Calculated properties

Cu3Au-type VPt3, +2% [111] uniaxial strain; LAK (remark: doubtful); total magnetic moment per atom 0.37 Bohr magnetons per atom [experiment: unstrained VPt3 (Pm-3m): saturation moment per atom = 0.025 μB (4.2 K, high-field magnetization to 150 kOe)]
Ti5Si (No. 65); DFT (PBEsol) (remark: doubtful: it relaxed to a cell whose proportions differ from the given one's by over 8%); DOS near EF (about ±0.4 eV) 1.324 states/eV per atom
KInCl2 (R-3m); PBEsol+D3(BJ) (remark: doubtful: it relaxed to a cell whose proportions differ from the given one's by over 8%); computed band gap 0.73 eV
zinc-blende AlAs (F-43m), +3% uniaxial strain along [110], other dimensions held; RS-DDH; computed smallest direct gap 2.421 eV [experiment: unstrained AlAs (F-43m): smallest direct gap = 3.1 eV (0 K, at zone centre)]
Pt2AgZn (No. 123), 6 GPa; hybrid DFT (HSE06); DOS near EF (about ±0.2 eV) 0.250 states/eV per atom
CrTiCN (No. 160), 7.5 GPa; DFT (LDA) (remark: doubtful); volume 8.4 Å3/atom
TiPd2In (No. 225); LAK; volume 17.4 Å3/atom
Hf5S2Se6Te2 (P3m1); PET-OMat-S (machine-learned potential) (remark: doubtful: it includes the strain energy of another functional's geometry); E_f -1.27 eV/atom
Cs5AgCl4 (No. 139), +1.6% [001] uniaxial strain; hybrid DFT (HSE06); volume 46.7 Å3/atom
BaCaZn2Si2 (No. 164); AM05; volume 23.0 Å3/atom
Fe2Pd3Zn (No. 123); DFT (r2SCAN); softest optical mode frequency at q = 0 (negative if unstable) 79.79 cm^-1
BeZn3Te4 (No. 156); SevenNet-0 (machine-learned potential); E_f -0.44 eV/atom
TlTeH (P-1), +1.6% biaxial strain in the (100) plane; rVV10; unit-cell parameter a 4.548 Å; lattice parameter b 4.630 Å; c-axis length 10.07 Å; mass per unit volume 6.060 g/cc; mean NN distance 2.221 Å; minimum first-shell coordination distance d_min of H 0.753 Å
ZnAl2O4 spinel (No. 227), ε_biax = -1% in the (001) plane; DFT (r2SCAN); average lattice thermal conductivity at 300 K 31.12 W/mK; κph(300 K) perpendicular to the c axis 31.13 W/mK; κL along the c axis at 300 K 31.11 W/mK; direction-averaged lattice contribution to the thermal conductivity at 300 K with every element isotopically pure 32.07 W/mK [experiment: unstrained ZnAl2O4 (Fd-3m): thermal conductivity = 27.3 W/(m K) (ceramic, 97.0% dense, xenon flash)]
ramsdellite TiO2 (No. 62), ε_biax = -1.2% in the (100) plane; PET-OMAD-S (machine-learned potential); volume 11.2 Å3/atom [experiment: unstrained TiO2 (Pnma): volume = 11.43 Å³/atom (diffraction)]
Ca2Y6Ga3Si (No. 107); hybrid DFT (HSE06); DOS near EF (about ±0.4 eV) 0.625 states/eV per atom
Zr2Ru (I4/mmm); DFT (PBEsol); softest optical mode frequency at q = 0 (negative if unstable) 154.3 cm^-1; phonon contribution to the basal-plane electrical resistivity at 300 K 17.82 micro-ohm cm; phonon-limited resistivity along the c axis at 300 K 45.93 micro-ohm cm; electron-phonon coupling constant λ 0.504; electron mean free path λ (300 K) 5.073 nm
Zn2GeO4 (Cmmm), on the lattice of Zn2SnO4; hybrid DFT (HSE06) (remark: doubtful: two programs disagree under PBEsol; without LO-TO splitting); maximum zone-center phonon frequency (no LO-TO splitting) 660 cm^-1 [experiment: unstrained Zn2GeO4 (R-3): highest zone-centre phonon = 802 cm⁻¹ (micro-Raman)]
HfZr2S3Se3 (No. 156); RS-DDH; computed band gap 1.22 eV
3R-NbSe2, ε_biax = -0.5% in the (0001) plane; GFN1-xTB (tight binding) (remark: doubtful: it relaxed to a cell whose proportions differ from the given one's by over 8%; without LO-TO splitting); maximum zone-center phonon frequency (no LO-TO splitting) 269 cm^-1
Tl2PtCl6 (No. 225); DFT (PBEsol); K0 20 GPa
CoBiSe (No. 31), lattice fixed to that of CoBiTe; PBEsol+DMFT; maximum PM-phase persistent d-shell moment 0.394 μ_B; max. d-shell μ_inst 1.476 μ_B; m*/m_band 1.727
SrBi2In2O7 (R32); DFT (r2SCAN); volume 19.4 Å3/atom
VAu5 (P2/m); HSEsol; computed band gap 0.00 eV
LuScCS (No. 160); DFT (PBEsol) (remark: doubtful); ρ(300 K) 42.2 micro-ohm cm
Rh2Al3 (P-3m1); MACE-MPA-0 (machine-learned potential); E_f -0.85 eV/atom
Tl2HfBr6 (C2/m); MVS; CBM effective mass 1.55 m_0
GeBiTe2Se (No. 5); DFT (LDA); softest optical mode frequency at q = 0 (negative if unstable) 21.41 cm^-1
TiPtCu (No. 129); DFT (r2SCAN); mass per unit volume 11.66 g/cc; mean NN distance 2.584 Å; unit-cell parameter a 3.281 Å; c-axis length 8.109 Å; average distance from the Cu site to its 14 nearest neighbors 2.830 Å
BaSr3SnGe3 (Pmm2); DFT (r2SCAN); softest optical mode frequency at q = 0 (negative if unstable) 42.07 cm^-1
PdCu (No. 123), lattice fixed to that of AuCu; AM05; DOS near EF (about ±0.2 eV) 0.666 states/eV per atom; average Fermi velocity 4.755 10⁵ m/s
TiSiO4 (No. 65), 20 GPa; PET-OMAD-S (machine-learned potential); average lattice thermal conductivity at 300 K 43.09 W/mK; direction-averaged lattice contribution to the thermal conductivity at 300 K with every element isotopically pure 43.73 W/mK